Calculations on triclinic Fe2 H3 Mo2 O10 (space group No. 2) with r2SCAN+U yield a maximum atomic magnetic moment μ_max of 4.01 Bohr magnetons, a J_s of 0.00 T and an energy of the lowest non-ferromagnetic order relative to the ferromagnetic state of -9 meV per magnetic atom.

With DFT-r2SCAN, we obtain for orthorhombic O7 Pu1 Tc2 (space group No. 36) (remark: the magnetic order is undecided) a net magnetic moment μ of 0.4 μB/atom.

Calculations on monoclinic Mn2 N3 P1 (space group No. 9) with r2SCAN+rVV10 yield a cell volume per atom of 11 A^3/atom.

With r2SCANh, we obtain for orthorhombic Al1 F7 K1 La1 (space group No. 19) a formation enthalpy of -4.0 eV atom⁻¹.

Calculations on tetragonal Al1 Be2 F7 (space group No. 115) with DFT-r2SCAN yield a cell volume per atom of 12 A^3/atom.

With r2SCAN+rVV10, we obtain for tetragonal Ni11 Se2 Ta3 (space group No. 139) a theoretical bandgap energy of 0.0 eV.

Calculations on trigonal Fe4 O7 Rb2 (space group No. 162) with r2SCAN+U fit to orders yield a width of the magnon spectrum from mapping the energies of magnetic orders onto a spin model of 117 meV, a Weiss temperature θ from a fit to spin-configuration energies of -1091 K, a magnon velocity v_m by energy-mapping analysis of 29.5 km/s and a mean-field Néel temperature T_N from energy mapping of 1019 K.

With DFT-r2SCAN, we obtain for trigonal C6 Mn2 N6 Pt3 (space group No. 162) a formation enthalpy of 0.0 eV atom⁻¹.

With DFT-r2SCAN, we obtain for tetragonal Ba1 O6 Sn1 Ti2 (space group No. 99) a formation enthalpy of -2.9 eV atom⁻¹.

With DFT-r2SCAN, we obtain for hexagonal C1 Tl1 Zr2 (space group No. 194) a formation enthalpy of -0.8 eV atom⁻¹.

With r2SCAN+U, we obtain for orthorhombic YMnO3 (space group Pnma) a formation enthalpy of -3.0 eV atom⁻¹.

With DFT-r2SCAN, we obtain for triclinic As1 K1 Te3 (space group No. 1) a net magnetic moment μ of 0.0 μB/atom.

With PBEsol, quasi-harmonic to first order, we obtain for cubic Cs2 F6 K1 Rh1 (space group No. 225) an α_L (directional mean, 300 K, PBEsol) of 29.6 ppm/°C and a PBEsol Grüneisen parameter γ at 300 K of 1.63.

With DFT-r2SCAN, we obtain for rhombohedral B6 Li1 Ni12 (space group No. 166) a crystal density of 6.96 g/cc, an energy relative to competing phases of 16 meV atom⁻¹, a cohesive energy of 5.23 eV atom⁻¹ and a density of states at the Fermi energy of 0.48 per eV per atom.

Calculations on chalcopyrite TlCuS2 (space group I-42d) with DFT-PBE yield a cell volume per atom of 23 A^3/atom. When it is measured, the volume is 21.87 Å³/atom (diffraction).

Calculations on orthorhombic Al3 La1 Rh2 (space group No. 63) with DFT-r2SCAN yield a cell volume per atom of 18 A^3/atom.

With DFT-PBE, we obtain for CaY2Te4 (space group R-3m) a net magnetic moment μ of 0.0 μB/atom.

Calculations on monoclinic Mg3 Mn2 Na5 Se10 (space group No. 12) with DFT-PBEsol yield a formation enthalpy of -0.9 eV atom⁻¹.

Calculations on rhombohedral Al2 O6 Ti1 V1 (space group No. 148) with DFT-r2SCAN yield a crystal density of 4.39 g/cc, an energy relative to competing phases of 49 meV atom⁻¹ and a cohesive energy of 6.46 eV atom⁻¹.

With PBE0, we obtain for tetragonal F5 K1 Te1 (space group No. 107) a net magnetic moment μ of 0.0 μB/atom.

With DFT-r2SCAN, we obtain for rhombohedral N4 Th3 (space group No. 166) a crystal density of 10.49 g/cc and an energy relative to competing phases of -235 meV atom⁻¹. When it is measured, the density is 10.5 g/cm³ (rhombohedral, theoretical density).

Calculations on tetragonal Br2 Mn2 O1 (space group No. 119) with r2SCAN+U yield a formation enthalpy of -1.5 eV atom⁻¹.

With DFT-HSE06, we obtain for monoclinic O6 Si1 Ti2 (space group No. 5) a theoretical smallest direct gap of 5.79 eV, a crystal density of 1.97 g/cc and an energy relative to competing phases of 87 meV atom⁻¹.

Calculations on Li5CuO3 (space group P2/m) with r2SCANh yield a net magnetic moment μ of 0.0 μB/atom.

With r2SCAN+rVV10, we obtain for tetragonal I6 Pt1 Rb2 (space group No. 128) a crystal density of 5.40 g/cc, an energy relative to competing phases of -58 meV atom⁻¹ and a cohesive energy of 2.74 eV atom⁻¹.

Calculations on hexagonal Ag1 Sb3 Zr5 (space group No. 193) with DFT-r2SCAN yield a net magnetic moment μ of 0.0 μB/atom.

With r2SCAN+rVV10, we obtain for monoclinic Eu1 K1 P1 Se4 (space group No. 11) a crystal density of 4.48 g/cc, an energy relative to competing phases of 13 meV atom⁻¹, a cohesive energy of 3.68 eV atom⁻¹ and a density of states at the Fermi energy of 0.14 per eV per atom.

With DFT-PBE, we obtain for hexagonal Cu1 Si1 Y1 (space group No. 194) a net magnetic moment μ of 0.0 μB/atom.

With DFT-r2SCAN, we obtain for orthorhombic Co1 Ni2 Sb3 Sc3 (space group No. 44) a relative excess of the density of states just below the Fermi level over that just above of 56 % and an electronic density of states N(E) just above or just below E_F, whichever is smaller of 0.30 per eV per atom.

Calculations on Cu2Sb-type MnAlGe (space group P4/nmm) with DFT (LDA) yield a maximum atomic magnetic moment μ_max of 1.53 Bohr magnetons, a J_s of 0.44 T, a spin polarization ratio at the Fermi energy (absolute value) of 70 % and an energy of the lowest non-ferromagnetic order relative to the ferromagnetic state of 8 meV per magnetic atom. As measured, it has an ordered moment of 1.4 μB (powder, for Mn, neutron diffraction) and a saturation magnetisation of 0.36 T.

Calculations on BaLa2Hg6 (space group P6/mmm) with DFT-r2SCAN yield a net magnetic moment μ of 0.0 μB/atom.

With DFT-r2SCAN, we obtain for tetragonal Mg1 Mn1 N2 (space group No. 122) a crystal density of 3.86 g/cc, a cohesive energy of 4.23 eV atom⁻¹ and a density of states at the Fermi energy of 0.348 per eV per atom.